Calculated properties

crystal, symmetry, system, theory, remark, result, measured
TaSe2, P-6m2, "sheet, 4 layers", GAM, "doubtful: the cells may differ in a second way, such as a distortion that only some of them made, so their differences needn't come from the stated change", work function 5.27 eV, "TaSe2 (P63/mmc): work function = 5.5 eV (film, 4 layers, in-situ ultraviolet photoemission)"
Be2Zn4SeTe5, "Cm, No. 8", "Al_{Zn} (site 4 of 4), substituted fraction x = 1/12", rev-vdW-DF2, -, calculated widest gap near the Fermi level 1.449 eV; calculated gap between filled and empty levels 0.000 eV, -
Hf5Ti2C3N4, "R3m, No. 160", -, HSE06, -, density of states within about 0.4 eV of the Fermi level 0.216 states/eV per atom, -
Ba2SeH2, P-3m1, "(10-11) surface, 13.9 Å film", r²SCAN, -, surface energy 0.70 J/m², -
intermetallic Pt7Cu2, "P-31m, No. 162", "V_{Pt}^{0} (next to 6 Cu and 6 Pt), 27-atom supercell", HISS, -, density of states within about 0.4 eV of the Fermi level 0.600 states/eV per atom, -
LN-type zinc metastannate, -, -, SevenNet-0 (machine-learned potential), -, volume 11.7 Å³ per atom, -
In4PAsSb2, "P3m1, No. 156", "Te_{As}, substituted fraction x = 1/4", r²SCAN, -, lattice constant a 4.481 Å; lattice constant c 14.61 Å; mean distance from the doped site to its 4 nearest neighbours 2.938 Å; change in volume per atom 2.172 %, -
manganese disulfide (MnS2), -, two-dimensional crystal, r²SCAN, -, electron affinity 5.40 eV, -
SnTeS4, "P2/m, No. 10", "two-dimensional crystal, 1-layer", LDA, -, ionization energy 6.04 eV, -
MgCdSTe (11-20), "R3m, No. 160", 8.6 Å slab, r²SCAN, -, ionization energy 5.77 eV, -
intermetallic Cu5Al4 (1 1 0), "I4/mmm, No. 139", 5.6 Å slab, r2SCAN+rVV10, doubtful, density of states within about 0.2 eV of the Fermi level 0.347 states/eV per atom, -
ScGeTaO6 (1 0 0), "P4_2nm, No. 102", 7.0 Å slab, HSE06, -, surface energy 1.08 J/m², -